Crystal & Functional & Formation energy [eV per atom] & measured \\
\hline
alpha-Zn3P2 & DFT-r2SCAN & -0.28 & formation enthalpy -160 kJ/mol (298 K, thermochemical tables) \\
sigma-phase Ta2Al & PET-MAD (a learned potential that was trained on r²SCAN), at its own relaxed structure and not DFT's & -0.30 & formation enthalpy -34.2 kJ/mol, or -0.118 eV/atom (298 K, Knudsen effusion mass spectrometry) \\